DFT results

Formula; Symmetry; Theory; Result; experimental value
scandium trifluoride; Pm-3m, no. 221; HSE; cell length a 4.033 Å; a = 4.011 Å (ReO3 type, 298 K)
LiBO2; P21/c; r2SCAN+rVV10; "cell length a 5.869 Å; length of lattice vector b 4.349 Å; c-axis length 6.278 Å; lattice angle β 116.79 degrees"; a = 5.853, b = 4.346 Å (monoclinic, infinite BO2 chains, single crystal, P2_1/c setting, single-crystal XRD, on the paper's own axes)
LaCOB; Cm, no. 8; rev-vdW-DF2; "cell length a 8.142 Å; length of lattice vector b 16.076 Å; c-axis length 3.621 Å; lattice angle β 101.33 degrees"; a = 8.168, b = 16.081, c = 3.63 Å (X-ray diffraction, on the paper's own axes)
α-pentatantalum trisilicide; I4/mcm, no. 140; r2SCANh; "cell length a 6.510 Å; c-axis length 11.868 Å"; a = 9.82 Å (T1, tetragonal)